CaSiO4H2 [I4cm]
functional: r²SCAN+rVV10
theoretical band gap: 4.6 eV

BaVO3 [Cmc21]
functional: r²SCAN+U+rVV10
energy of formation: -2.9 eV per atom

MnCrSbO6 [P-421m]
functional: r²SCAN+U
energy of formation: -1.9 eV per atom

CuRe2Nb3Ti2 [P4/mmm]
functional: DFT-r2SCAN
shear modulus: 83.7 GPa
Young's modulus: 220 GPa

IrPt2KS6 [C2/m]
functional: DFT-HSE06
theoretical least direct gap: 2.34 eV

HgP2N4 [Ama2]
functional: DFT-HSE06
theoretical least direct gap: 3.49 eV

NiAs-type palladium monoantimonide
functional: DFT-r2SCAN
volume: 21 Å³ per atom
experiment: volume = 20.10 Å³/atom (diffraction)

TlCrS2O8 [P-3]
functional: DFT-r2SCAN
energy of formation: -1.7 eV per atom

FeNiO3 [R3]
functional: DFT-r2SCAN
volume: 9 Å³ per atom

Sr2ScAlO5 [Ima2]
functional: DFT-r2SCAN
bulk modulus: 121 GPa

KAlCr2O8 [P-3m1]
functional: DFT-r2SCAN
volume: 15 Å³ per atom

CoSr2SbO6 [Cmc2_1]
functional: DFT-r2SCAN
volume: 13 Å³ per atom

InLiGeO4 [Imma]
functional: DFT-r2SCAN
volume: 11 Å³ per atom

FeMgO2 [I4_1/a]
functional: r²SCAN+U
energy of formation: -2.2 eV per atom

lithium metaborate [P-4m2]
functional: DFT-r2SCAN
density: 2.94 g/cm³
energy above competing phases: 167 meV/atom
cohesive energy: 5.76 eV/atom
experiment: LiBO2 (P21/c): density = 2.18 g/cm³

Fe2NiF6 [Cmmm]
functional: r²SCAN+U
energy of formation: -2.5 eV per atom